First-principles data

We ran PBEsol on Ca2Au2PSb (P3m1) and found that its K_0 is 60 GPa. When PdCo3Si4 (R3) is calculated with PET-OMAD-S (machine-learned potential), the K_0 is 214 GPa. We ran PBEsol on ZrVCu2Ge4 (P4mm) and found that its K_0 is 138 GPa. We ran PET-MAD-S 1.6 (machine-learned potential) on Mg5PdIn (P4/mmm) and found that its K_0 is 50 GPa. When ordered Zn0.75Cd0.25O2 (R-3) is calculated with MACE-MPA-0 (machine-learned potential), the K_0 is 131 GPa. We ran r2SCAN on α-AlF3 (R-3c) and found that its K_0 is 46 GPa. In experiments on it, the bulk modulus is 53.06 GPa (powder, 295 K, diamond-anvil X-ray diffraction). When ordered Hf0.5Ti0.5S0.25Se1.75 (P3m1) is calculated with rVV10, the K_0 is 37 GPa. When Sc2In3YN6 (C2/m) is calculated with PBEsol, the K_0 is 185 GPa.